First-principles data

| Compound | Space group | Method | Result | experiment |
|---|---|---|---|---|
| Na2CuAg3Cl6 | C2 | PET-OMat-S (machine-learned potential) | elastic Debye temperature 122.8 K | - |
| Ga2AlAsS3 | Cm | PET-OMAD-S (machine-learned potential) | elastic Debye temperature 294.8 K | - |
| Al4P2AsSb | R3m | DFT (PBEsol) | elastic Debye temperature 397.1 K | - |
| Li2GaScO4 | P2/m | hybrid DFT (HSE06) | elastic Debye temperature 649.9 K | - |
| Ga2Al2N3P | Cmm2 | MACE-MPA-0 (machine-learned potential) | elastic Debye temperature 544.5 K | - |
| Ta2Ti2Ir3Rh | Fmmm | DFT (PBEsol) | elastic Debye temperature 318.4 K | - |
| BaZrAs2O8 | C2/m | DFT (PBEsol) | elastic Debye temperature 346.3 K | - |
| CsRb4I5 | Immm | DFT (PBEsol) | elastic Debye temperature 105.8 K | - |
| Cs5HBr4 | C2/m | DFT (PBEsol) | elastic Debye temperature 115.0 K | - |
| Ca2MgTeO6 | C2/m | SevenNet-0+D3(BJ) (machine-learned potential) | elastic Debye temperature 537.8 K | - |
| InAl2P2Bi | Cm | DFT (PBEsol) | elastic Debye temperature 292.7 K | - |
| Mg2AgAlTe4 | I-42m | DFT (r2SCAN) | elastic Debye temperature 194.0 K | - |
| AgGaGeSe4 | I-4 | WC | elastic Debye temperature 212.9 K | - |
| In6NPSb4 | Pmm2 | DFT (PBEsol) | elastic Debye temperature 210.5 K | - |
| BaSrZnN2 | I4mm | DFT (PBEsol) | elastic Debye temperature 286.9 K | - |
| MgY2HfO6 | R-3 | HSEsol | elastic Debye temperature 487.3 K | - |
| Pb3Si | Pmma | BLYP | elastic Debye temperature 124.5 K | - |
| Sc2NS | R3m | DFT (PBEsol) | elastic Debye temperature 696.2 K | - |
| Ba2Sb | Fm-3m | DFT (PBEsol) | elastic Debye temperature 125.5 K | - |
| Zr2TiRh | P4/mmm | DFT (PBEsol) | elastic Debye temperature 310.8 K | - |
| PdSn2 | Pnnm | BEEF-vdW | elastic Debye temperature 185.8 K | PdSn2 (tetragonal, I41/acd): Debye temperature 172.2 K (calorimetric, low-temperature heat capacity) |
| Hf2CN4 | P-3m1 | DFT (r2SCAN) | elastic Debye temperature 288.6 K | - |
| Ba2Ag5LaSe5S | Cm | DFT (PBEsol) | elastic Debye temperature 204.2 K; hole mass (harmonic mean over directions) 0.559 m_e | - |
| Ti4Mo3Pt | Pmmm | DFT (PBEsol) | elastic Debye temperature 343.6 K | - |